First-principles data

At the PBE+D3(BJ) level, In4PAs3 in R3m shows an average volume per atom of 28 Å³/atom.

According to PBE+D3(BJ), gamma-gallium(II) selenide has a formation energy of -0.6 eV atom⁻¹. In experiments on GaSe (phase not stated), the formation enthalpy is -35 kcal/mol, or -0.759 eV/atom (298 K, combustion calorimetry).

According to r2SCAN, indium(III) antimonide-IV in Cmcm has an average volume per atom of 29 Å³/atom. In experiments on InSb (F-43m), the volume is 34.12 Å³/atom (diffraction).

According to PBEsol, NiCo2Fe3 in P4/mmm has a formation energy of 0.0 eV atom⁻¹.

According to HSE06, ordered HfS1.25Te0.75 in Cm (remark: doubtful: the step to a band edge, which was taken from another method's bands, may not hold here) has a theoretical band gap of 0.0 eV.

At the LDA level, AlGa2InP4 in Pm shows a theoretical band gap of 1.1 eV.

According to SevenNet-l3i5 (machine-learned potential), Sn4PbS5 in I4/mmm has an average volume per atom of 25 Å³/atom.

At the PBE level, ordered Sn0.375Si0.625 in Pmm2 shows a formation energy of 0.2 eV atom⁻¹.

According to PET-OMat-S (machine-learned potential), 14H-carborundum (-0.8% [1-100] uniaxial strain) has an E(ε) − E(0) of 0.981 meV per atom and a stress along the uniaxial loading direction (positive for tension) of -3.715 GPa.

At the GFN1-xTB (tight binding) level, osbornite (titanium mononitride) ((001) plane strained biaxially by -1.5%) (remark: without LO-TO splitting) shows a highest Γ-point phonon frequency of 323 cm^-1.

At the r2SCAN level, Ag2AlInTe4 in I-4 shows a lattice parameter along the a axis of 6.442 angstrom, a c-axis lattice parameter of 12.47 angstrom, a crystal density of 5.571 g/cm³, an average nearest-neighbor distance of 2.699 angstrom, a shortest Al nearest-neighbour distance of 2.637 angstrom and a maximum first-shell Al–neighbour separation r_max of 2.637 angstrom.

At the PET-OMat-S (machine-learned potential) level, NbSiC2 in P3m1 shows a bulk modulus of 187 GPa.

At the PET-OMat-S (machine-learned potential) level, Ni in Fm-3m shows an average volume per atom of 11 Å³/atom. In experiments on Ni (Fm-3m), the volume is 10.94 Å³/atom (diffraction).

According to PBE, Al2SiO5 in C2/c has a theoretical band gap of 5.4 eV. When Al2SiO5 (Pnma) is measured, the band gap is 9.1 eV (single crystal, XPS valence edge plus core-level electron energy loss onset).

At the PET-OMat-S (machine-learned potential) level, ferroelectric lithium metatantalate ((0001) plane strained biaxially by -2.4%) shows an E(ε) − E(0) of 9.204 meV per atom and an average in-plane stress (σxx + σyy)/2 (tensile > 0) of -5.807 GPa.

According to PBE+U, V2CrKO7 in P2/c has a formation energy of -2.4 eV atom⁻¹.

According to PBEsol, γ-trisilicon tetranitride in Fd-3m has a crystal density of 3.979 g/cm³, an average nearest-neighbor distance of 1.811 angstrom, a lattice parameter along the a axis of 7.766 angstrom and a d_min(Si–any atom) of 1.782 angstrom. Experimentally, it has a density of 3.93 g/cm³ (γ, powder, X-ray density, X-ray diffraction) and a = 7.8 Å (γ, powder, X-ray diffraction).

At the PBE level, Sn2Au3Ni3 in Pm shows a mean distance d_avg of the 12 nearest atoms from the Au site of 2.892 angstrom.

At the PBE level, HfGeSiN4 in Cm shows a lattice parameter along the a axis of 10.01 angstrom, a b of 6.090 angstrom, a c-axis lattice parameter of 6.199 angstrom, a crystal density of 6.982 g/cm³, an average nearest-neighbor distance of 1.849 angstrom and a conventional unit-cell parameter β of 122.5 deg.

At the PBE level, AlNaSi in P4/nmm ((110) plane strained biaxially by +1%) shows a lattice parameter along the a axis of 4.139 angstrom, a c-axis lattice parameter of 7.422 angstrom, a crystal density of 2.039 g/cm³, an average nearest-neighbor distance of 2.761 angstrom, a shortest Si nearest-neighbour distance of 2.579 angstrom and a maximum first-shell Si–neighbour separation r_max of 2.579 angstrom. Experimentally, unstrained AlNaSi (anti-PbFCl type, tetragonal, P4/nmm) has a = 4.122, c = 7.363 Å (XRD).

According to PBE, Ag2NiPd in Pmmm (spin-polarized, FM) has a theoretical band gap of 0.0 eV.

At the TPSS level, MoReTe4 in P-6m2 shows a D(E) averaged from about 0.2 eV below to about 0.2 eV above EF of 0.500 states/eV per atom, a spin polarisation near the Fermi level of 38.77 % and a highest spin moment of any atom of 0.671 Bohr magnetons.

According to PBEsol, SnTiBa2O6 in Fm-3m has a lowest q = 0 optical phonon frequency ν_opt (minus sign if imaginary) of 120.5 cm^-1, a relative permittivity εr (electronic contribution, averaged over directions) of 5.313, a polarization-averaged long-wavelength refractive index of 2.305 and a Δn (ne − no) of 0.000.

At the PBEsol level, strontium lanthanum gallate (SrLaGaO4) in I4mm (+1% [110] uniaxial strain) shows an average volume per atom of 13 Å³/atom.

According to LDA, TaZrSiN in R3m has a lattice parameter along the a axis of 3.236 angstrom, a c-axis lattice parameter of 18.66 angstrom, a crystal density of 9.249 g/cm³ and an average nearest-neighbor distance of 2.294 angstrom.

At the GFN1-xTB (tight binding) level, hcp Rh in P63/mmc (at 1.5 GPa) shows a lowest q = 0 optical phonon frequency ν_opt (minus sign if imaginary) of 93.73 cm^-1.

According to HSE06, cubic BZO in Pm-3m has a theoretical band gap of 4.7 eV. In the lab, BaZrO3 (Pm-3m) shows a band gap of 5.3 eV (cubic perovskite).

At the PBEsol level, SnSi7 in Amm2 (+1% biaxial strain in the (001) plane) (remark: doubtful: the gap is so narrow that the bands may be crossed or inverted) shows a theoretical minimum vertical band gap of 0.231 eV.

According to PET-OMAD-S+D3(BJ) (machine-learned potential), Al2PAs in R3m (-3.6% biaxial strain in the (11-20) plane) has an average volume per atom of 20 Å³/atom.

According to optB88-vdW, AlPdHf in F-43m (remark: without LO-TO splitting) has a highest Γ-point phonon frequency of 234 cm^-1.

According to revPBE, KGeAsF2 in P-6m2 (under an applied pressure of 1.5 GPa) has an average volume per atom of 22 Å³/atom.

At the PBE+D4 level, w-boron nitride ((0001) plane strained biaxially by -1.2%) shows an E(ε) − E(0) of 6.134 meV per atom and an average in-plane stress (σxx + σyy)/2 (tensile > 0) of -13.79 GPa.